We ran EAM (force field) on AlTi$_{3}$Pt$_{3}$Co (space group No. 21) (remark: without LO-TO splitting) and found that its top zone-centre optical mode is 335 cm^-1.

We ran DFT (PBEsol) on K$_{2}$GeBr$_{6}$ (space group No. 87) and found that its optical absorption threshold at 10 per micron is 1.929 eV, its reflectivity R(λ = 589 nm) is 16.27 %, its optical constant n at 589 nm is 2.151, its imaginary refractive index (589 nm) is 0.590, its optical constant n at 193 nm is 2.131 and its imaginary refractive index (193 nm) is 1.217.

When W$_{3}$Ta$_{2}$ (space group No. 166) (uniaxial [0001] strain of -4.5%, laterally clamped) is calculated with vdW-DF-cx, the average DOS within approximately ±0.2 eV of the Fermi level is 0.484 states/eV per atom, the E(ε) − E(0) is 50.47 meV atom⁻¹ and the σ$_{uniaxial}$ (tensile > 0) is -23.77 GPa.

When In$_{5}$C$_{3}$N (space group No. 186) is calculated with PET-MAD-S 1.6+D3(BJ) (machine-learned potential), the stiffness matrix element C44 is 52.82 GPa, the Poisson's ratio (Voigt–Reuss–Hill average) is 0.282, the longitudinal sound velocity v$_{l}$ (polycrystalline) is 5.155 km/s, the transverse sound velocity v$_{t}$ of the polycrystalline aggregate is 2.842 km/s and the Θ$_{D}$ (elastic) is 370.4 K.

We ran hybrid DFT (HSE06) on MoP2 (space group Cmc21) and found that its volume is 14.4 Å³/atom.

Experiment gives CrAs (Pnma) a volume of 15.57 Å³/atom (diffraction). We ran DFT (r2SCAN) on CrAs (space group No. 109) and found that its volume is 16.9 Å³/atom.

We ran hybrid DFT (HSE06) on Ga$_{2}$Ni$_{4}$FeMn (space group No. 123) and found that its net spin moment is 1.13 μB per atom.

When Sn$_{2}$Pd$_{2}$YCa (space group No. 164) is calculated with DFT (PBEsol), the frequency of the lowest Γ-point optical mode (negative values denote imaginary frequencies) is 62.39 cm^-1.

We ran hybrid DFT (HSE06) on AuTlThSe$_{3}$ (space group No. 63) and found that its calculated electronic band gap is 2.24 eV.

When C$_{22}$H$_{10}$Cl$_{4}$N$_{2}$ (space group No. 2) (at 4 GPa) is calculated with optB86b-vdW, the calculated electronic band gap is 1.28 eV.

When CaZrN2 (space group P4/nmm) is calculated with hybrid DFT (HSE06), the unit-cell parameter a is 3.944 Å, the unit cell dimension c is 8.220 Å, the ρ$_{calc}$ is 4.138 g/cm^3 and the average distance from each atom to its closest neighbor is 2.123 Å.

We ran LDA+SOC on BeCl$_{2}$ (space group No. 72) (cell parameters taken from BeBr$_{2}$) and found that its hole eff. mass (directional harmonic avg.) is 3.433 m0.

We ran hybrid DFT (HSE06) on Ag$_{2}$Mn$_{2}$AsS$_{6}$ (space group No. 12) (AFM, alternating (100) planes) (remark: doubtful: the run may have ended in a false, metastable or unconverged electronic or spin state) and found that its maximum local spin moment is 2.464 μB.

We ran N12 on Al$_{2}$Co$_{3}$Nb$_{3}$ (space group No. 155) and found that its average DOS within approximately ±0.2 eV of the Fermi level is 0.847 states/eV per atom.

We ran DFT (r2SCAN) on Ag$_{2}$AsPO$_{6}$ (space group No. 12) and found that its conduction-band effective mass is 0.45 m0.

When RuNiLaGe$_{2}$ (space group No. 119) is calculated with hybrid DFT (HSE06), the ΔH$_{f}$ is -0.75 eV/atom.